Simulation summary

formula  space group  system  experimental value  method  calculated band-gap energy [eV]
SrMnF₆  No. 166  (11-20) surface, 10.7 Å film  -  HSE06 hybrid DFT  4.99
Mn₃FeNi₂  No. 123  (110) surface, 6.0 Å film  -  HISS  0.00
V2IrC  P63/mmc  (11-20) surface, 7.1 Å film  -  r²SCAN+SOC  0.00
hexagonal LiO  No. 194  -  optical gap = 3.0 eV (powder, 295 K, UV/Vis diffuse reflectance)  HSE06 hybrid DFT  4.45
MgCN₂  No. 194  (11-20) surface, 4.9 Å film  -  HSEsol  3.94
MgCr₅TeSe₇  No. 160  -  -  DFT (PBEsol)  0.00
Ba₄PBiO  No. 107  -  -  HISS+SOC  0.86
Nb₃W₂Mo  No. 99  -  -  HSE06 hybrid DFT  0.00
Ru2CoAl3  P4/nmm  (100) surface, 4.1 Å film  -  HSE06 hybrid DFT  0.00
ordered MoS₁.₅Te₀.₅  No. 12  isolated sheet, 3 layers  -  rVV10  0.53
MgP2  Pna21  -  -  TASK  2.02
HfO₂  No. 60  (100) surface, 9.8 Å film  bulk HfO2 (phase not stated): band gap = 5.8 eV (approximate value)  DFT (PBEsol)  4.13